Computed values

## full-Heusler Co2FeAl, Ru substituting for Fe, substituted fraction x = 1/8
PET-OMat-S (machine-learned potential) results
substitutional energy: 1.05 eV

## titanium nitride Ti3N [R-3c, no. 167], vanadium substituting for Ti, substituted fraction x = 1/24
PBEsol results
substitutional energy: 0.42 eV

## AsP [P2/m, no. 10], freestanding sheet, 1-layer-thick film
HSE06+D3(BJ) results
calculated electronic band gap: 2.49 eV
expt.: bulk P0.5As0.5 (alloy, Cmce): band gap = 0.26 eV (absorption edge from polarised infrared reflection)

## C14 Laves phase ScTc2, (10-10) surface plane, 4.5 Å thick
HSE06 results
electron work function: 3.64 eV

## tantalum vanadium chromium carbide TaVCrC2 [R3m, no. 160]
r²SCAN results
a: 2.993 Å
unit-cell edge length c: 20.60 Å

## Zr3Ti3Ge2P [P-62m, no. 189], W substituting for Ti, substituted fraction x = 1/9
r²SCAN results
a: 6.971 Å
unit-cell edge length c: 3.731 Å
average distance from the dopant site to its 12 nearest neighbors: 2.888 Å
relative change in volume per atom: -0.462 %

## titanium oxide Ti6O [P-31c, no. 163], Se substituting for O, substituted fraction x = 1/6
r2SCAN+D3(BJ) results
substitutional energy: 5.50 eV

## Ca5Pt2 [C2/c], (001) surface, 7.5 Å film
HSE06 results
electron work function: 2.81 eV

## Mo4W5Ir3Pt3Al9 [P1, no. 1]
r2SCAN+SOC results
remark: doubtful: it includes the strain energy of another functional's geometry
ΔH_mix relative to Mo3IrPtAl3 (P3) and W3IrPtAl3 (P3): 0.277 meV/atom

## Bi2SO6 [C2/c], (001) surface, 3.9 Å film
PBEsol results
VBM depth below vacuum: 6.16 eV

## Ba2MgUO6 [Fm-3m]
r²SCAN results
a: 8.391 Å
expt.: a = 8.379 Å

## chalcopyrite zinc silicon phosphide, Ni substituting for Zn, substituted fraction x = 1/8
HSE06 results
remark: doubtful: it includes the strain energy of another functional's geometry
substitutional energy: 0.89 eV

## NbCo2 intermetallic [Fd-3m, no. 227], Sc substituting for Nb, substituted fraction x = 1/8
r²SCAN results
near-Fermi-level density of states (DOS, window half-width ≈ 0.4 eV): 1.032 states/eV per atom
spin polarization near the Fermi level: -9.73 %

## Pd14CuBi intermetallic [Amm2, no. 38], neutral antisite Bi on the Pd sublattice (site 7 of 7), 32-site supercell, all Δμ = 0 relative to the elemental phases
r²SCAN results
formation energy: -0.53 eV

## gallium vanadate (GaVO4) [Cmcm, no. 63], (110) surface plane, 4.6 Å thick
r2SCAN+rVV10 results
VBM depth below vacuum: 8.70 eV

## Ga7AlP4As4 [R3m], neutral As vacancy (site 3 of 4), 48-atom cell
HSE06 results
remark: doubtful
calculated maximum gap around the Fermi energy: 0.591 eV
net magnetic moment of the simulation cell (spin only): 1 μB

## Zr3SSe5 [P3m1, no. 156], Nb substituting for Zr (site 1 of 3), substituted fraction x = 1/12
HSE06+D3(BJ) results
calculated maximum gap around the Fermi energy: 0.507 eV
calculated energy separation between the highest filled and lowest empty states: 0.000 eV

## rubidium chromium vanadium chloride RbCrVCl6 [P312, no. 149]
MACE-MPA-0 (machine-learned potential) results
wavenumber of the lowest-lying optical phonon at the Brillouin zone centre (negative if imaginary): 51.72 cm⁻¹

## Mg3Y2Lu2Co2 intermetallic [P2/m, no. 10]
PET-OMat-S (machine-learned potential) results
incompressibility: 45 GPa

## WPt intermetallic [Amm2, no. 38], Co substituting for Pt (next to 4 Pt and 8 W), substituted fraction x = 1/18
BEEF-vdW results
near-Fermi-level density of states (DOS, window half-width ≈ 0.4 eV): 0.642 states/eV per atom

## CoCu3Sn6 [P21/c], (001) surface, 9.1 Å film
r2SCAN+rVV10 results
near-Fermi-level density of states (DOS, window half-width ≈ 0.2 eV): 0.408 states/eV per atom

## TiCo8 [I4/mmm]
PET-OMat-S (machine-learned potential) results
mean atomic volume: 11.3 Å³ per atom

## cadmium mercury zinc sulfide Cd3HgZn3S7 [R3m, no. 160], neutral antisite Cd on the Zn sublattice (site 3 of 3), 42-site supercell, all Δμ = 0 relative to the elemental phases
r2SCAN+D3(BJ) results
remark: doubtful: it includes the strain energy of another functional's geometry
formation energy: 0.14 eV

## EuPtGe [P213], (001) surface, 6.5 Å film
r²SCAN results
magnetization M: 2.37 μ_B/atom